Q: What does PET-OMat-S (machine-learned potential) give for HfMo2N3 (C2/m, no. 12)?
A: The bulk modulus is 294 GPa.

Q: What does r²SCAN give for Al2NP (P3m1) (+2% biaxial strain in the (0001) plane, other dimensions held)?
A: The strain-induced change in total energy is 9.972 meV per atom and the average in-plane normal stress (+ tensile, − compressive) is 5.250 GPa.

Task: estimate the r²SCAN result for NaReO4 (sodium rhenate(VII)) (I4_1/a, no. 88) (lattice fixed to that of AgReO4).
Answer: bulk modulus 31 GPa

Q: What does MACE-MPA-0 (machine-learned potential) give for Fe3Co2Ni7 (Pmmm, no. 47)?
A: The enthalpy of formation is -0.07 eV per atom.

As measured, Ba2BiTaO6 (R-3) has a band gap of 3.2 eV (film, 40 nm, optical absorption).
Q: What does revTPSS give for rhombohedral double perovskite Ba2BiTaO6 ((0001) biaxial strain, ε = -2%)?
A: The theoretical E_gap is 2.45 eV.

Q: What does revPBE give for Heusler VNi2Sn (Fm-3m, no. 225)?
A: The magnetic moment per atom is 0.00 μ_B/atom.

Q: What does LDA give for In4PAs3 (Cmm2) (+3.6% biaxial strain in the (100) plane)?
A: The volume is 28.2 Å^3/atom.

Task: estimate the PBE result for a sheet of SnPt2Se6 (+0.5% biaxial strain in its plane).
Answer: ionization potential 5.63 eV

Task: estimate the vdW-DF-cx result for HfHg2 (Fd-3m, no. 227).
Answer: minimum optical phonon frequency ω_min at the Γ point (imaginary modes negative) -59.52 cm^-1

Q: What does PET-OMat-S (machine-learned potential) give for Y4CdAs4S (R3m, no. 160)?
A: The enthalpy of formation is -0.95 eV per atom.

In the lab, unstrained Cu2HgGeS4 (low-temperature tetragonal, I-42m) shows a density of 5.5339 g/cm³ (calculated from X-ray cell). In the lab, unstrained Cu2HgGeS4 (stannite, I-42m) shows a = 5.487, c = 10.543 Å (300 K).
Q: What does r²SCAN give for stannite Cu2HgGeS4 (I-42m, no. 121) ((001) biaxial strain, ε = +2%)?
A: The a-axis lattice constant is 5.619 Å, the cell parameter along the c axis is 10.21 Å, the D_calc is 5.444 g/cm3, the mean distance to the closest neighbouring atom is 2.314 Å, the min. Ge–1NN distance is 2.258 Å and the longest Ge bond length in the first coordination shell is 2.258 Å.

Q: What does HSE06@PBE give for ordered YTa0.5Nb0.5O4 (Immm, no. 71)?
A: The theoretical E_gap is 4.34 eV.

Task: estimate the PBE result for SnSi2Ge3 (I-4m2, no. 119) (remark: without LO-TO splitting).
Answer: highest Γ-point phonon frequency 374 cm^-1

When unstrained Cu2SnS3 (Cc) is measured, the volume is 20.11 Å³/atom (diffraction).
Q: What does r²SCAN give for Cu2SnS3 (dicopper tin trisulfide) (Cm, no. 8) (uniaxially strained by +1% along [100])?
A: The volume is 20.1 Å^3/atom.

Q: What does PBEsol give for BaSi (barium monosilicide) (Cmcm, no. 63) (at p = 0.5 GPa) (remark: without LO-TO splitting)?
A: The highest Γ-point phonon frequency is 350 cm^-1.

Task: estimate the rVV10 result for PbGeO2 (P4/nmm, no. 129) (remark: without LO-TO splitting).
Answer: highest Γ-point phonon frequency 484 cm^-1

Task: estimate the PBEsol result for WTa6 (Fmmm, no. 69).
Answer: D(E) averaged from about 0.2 eV below to about 0.2 eV above EF 1.160 states/eV per atom

Q: What does PET-OMat-S (machine-learned potential) give for ZrSiO4 (I41/amd) (+0.75% uniaxial strain along [001])?
A: The strain-induced change in total energy is 0.661 meV per atom and the σ (uniaxial, tension positive) is 2.502 GPa.

Q: What does r²SCAN give for NiCr2S4 (Fd-3m) (remark: doubtful)?
A: The theoretical E_gap is 0.00 eV.

Q: What does HSE06 give for ordered PbHf0.5Ti0.5O3 (Pmm2, no. 25)?
A: The theoretical min. direct gap is 3.660 eV.

Task: estimate the rVV10 result for PaOBr3 (protactinium(V) oxybromide) (C2/m, no. 12) (+3.6% shear deformation between [100] and [010]).
Answer: minimum optical phonon frequency ω_min at the Γ point (imaginary modes negative) 28.14 cm^-1

Task: estimate the PBEsol result for VSnS4 (P3m1) (-1.5% biaxial strain in the (0001) plane).
Answer: magnetic moment per atom 0.17 μ_B/atom

Task: estimate the PET-OMat-S (machine-learned potential) result for ordered Ga0.2In0.8N (R3m, no. 160).
Answer: minimum optical phonon frequency ω_min at the Γ point (imaginary modes negative) 54.47 cm^-1

Q: What does LDA give for Pd3AgCoIn (P3m1)?
A: The D(E) averaged from about 0.2 eV below to about 0.2 eV above EF is 1.227 states/eV per atom, the spin polarization around the Fermi energy is -71.93 % and the highest spin magnetic moment among all atomic sites is 1.840 μ_B.

Task: estimate the PBE+D3(BJ) result for TiVCl6 (P-31m, no. 162) (uniaxially strained by -1.6% along [0001]).
Answer: a-axis lattice constant 6.153 Å, cell parameter along the c axis 5.659 Å, D_calc 2.787 g/cm3, mean distance to the closest neighbouring atom 2.374 Å, min. Ti–1NN distance 2.373 Å and longest Ti bond length in the first coordination shell 2.373 Å

Task: estimate the LDA result for Cr3MnSi4 (R3, no. 146).
Answer: volume 11.4 Å^3/atom

Q: What does PW91 give for ScAlO3 (scandium orthoaluminate) (R-3c, no. 167)?
A: The enthalpy of formation is -3.28 eV per atom.

Q: What does PBE+D3(BJ) give for ordered In0.5Al0.5P0.5Sb0.5 (P3m1, no. 156)?
A: The enthalpy of formation is -0.19 eV per atom.

Experimentally, CsCl (Fm-3m) has a volume of 43.24 Å³/atom (diffraction).
Q: What does PBE give for rock-salt caesium chloride (Fm-3m, no. 225)?
A: The volume is 45.0 Å^3/atom.

Task: estimate the PET-OMat-S (machine-learned potential) result for Cu3Au-type MnPt3.
Answer: polycrystalline P-wave velocity 4.044 km s⁻¹, transverse wave speed cT in a polycrystalline solid 2.052 km s⁻¹ and Debye temperature from elastic wave velocities 277.1 K

Task: estimate the MACE-MPA-0+D3(BJ) (machine-learned potential) result for InAlO3 (R3m, no. 160).
Answer: minimum optical phonon frequency ω_min at the Γ point (imaginary modes negative) 60.43 cm^-1

In the lab, AgF2 (Pbca) shows a formation enthalpy of -360.1 kJ/mol (at 298 K, from a thermochemical table).
Q: What does r2SCAN+rVV10 give for AgF2 (silver difluoride) (P4_2/mnm, no. 136) (remark: doubtful: it includes the strain energy of another functional's geometry)?
A: The enthalpy of formation is -1.30 eV per atom.